Calculated properties

Calculations on kesterite-type Cu2NiSnS4 (biaxial ε∥ = -2.25%, (001) plane) with DFT (PBEsol) yield a magnetic moment per atom of 0.00 μB per atom.
Calculations on MnCoPtNi in Pmmm (-2.25% biaxial strain in the (100) plane, other dimensions held) with DFT (PBEsol) (remark: doubtful) yield a magnetic moment per atom of 1.04 μB per atom.
Calculations on Mn2As3O10 in P2_1/m with PBE+U yield a magnetic moment per atom of 0.60 μB per atom.
With r2SCAN meta-GGA, we obtain for PdNi in P-3m1 (biaxial ε∥ = -2%, (0001) plane) a magnetic moment per atom of 0.51 μB per atom.
With DFT (PBEsol), we obtain for FeCo3 in Pm-3m a magnetic moment per atom of 1.79 μB per atom.
Experimentally, Fe0.5Ni0.5 (alloy, Fm-3m) at ambient pressure has a saturation moment per atom of 1.69 μB (experimental value quoted from Swartzendruber et al.). With AM05, we obtain for tetrataenite (FeNi) (at a pressure of 10 GPa) a magnetic moment per atom of 1.55 μB per atom.
Calculations on TiCoGe in P-62m (+1.6% biaxial strain in (0001), no Poisson relaxation) with DFT (PBEsol) yield a magnetic moment per atom of 0.10 μB per atom.
Calculations on Ca2FeMoSb4 in P-4m2 (at a pressure of 6 GPa) with revPBE yield a magnetic moment per atom of 0.32 μB per atom.
With WC, we obtain for VTaO4 in I-4m2 (spins ferromagnetic) a magnetic moment per atom of 0.32 μB per atom.
Calculations on NbVCN in Pmm2 (on the lattice of TaNbCN) with DFT (PBE) yield a magnetic moment per atom of 0.14 μB per atom.
Calculations on Sr2FeCuO6 in Fm-3m (uniaxial [111] strain of -1.2%) with DFT (PBEsol) yield a magnetic moment per atom of 0.35 μB per atom.
Calculations on MnFe2 in Fmmm (biaxial ε∥ = -4.5%, (001) plane) with DFT (PBE) yield a magnetic moment per atom of 1.56 μB per atom.
Calculations on AgNiSnO4 in Imma with r2SCAN meta-GGA yield a magnetic moment per atom of 0.14 μB per atom.
With DFT (PBE), we obtain for Ir2NiCu in I4/mmm (in the unit cell of Co2NiCu) a magnetic moment per atom of 0.00 μB per atom.
Calculations on PdNi9Al2 in P4/mmm (-3% biaxial strain in the (001) plane) with DFT-LDA (remark: doubtful) yield a magnetic moment per atom of 0.19 μB per atom.
With r2SCAN meta-GGA, we obtain for ZrCrN2 in P4/mmm (+2.25% biaxial strain in the (001) plane) a magnetic moment per atom of 0.81 μB per atom.
With DFT (PBE), we obtain for MoReS4 in P-6m2 a magnetic moment per atom of 0.08 μB per atom.
With r2SCAN meta-GGA, we obtain for Ti4CoNiCu2 in P4mm a magnetic moment per atom of 0.17 μB per atom.
Calculations on V2Nb in P-3m1 (in the unit cell of Ti2Nb) with DFT (PBE) yield a magnetic moment per atom of 0.15 μB per atom.
With DFT (PBE), we obtain for Fe3GaBi in R-3m (biaxial ε∥ = +1.6%, (0001) plane) a magnetic moment per atom of 1.30 μB per atom.
Experiment gives Co2MnGa (Fm-3m) a saturation moment per atom of 1.02 μB. With DFT (PBEsol), we obtain for Heusler Co2MnGa a magnetic moment per atom of 1.02 μB per atom.
Calculations on Ba2NiWO6 in Fm-3m with r2SCAN meta-GGA yield a magnetic moment per atom of 0.20 μB per atom.
Calculations on Mn4TiSnO8 in I-4m2 with PBE+U yield a magnetic moment per atom of 0.00 μB per atom.
With DFT (PBEsol), we obtain for Al3CoN in R3m a magnetic moment per atom of 0.11 μB per atom.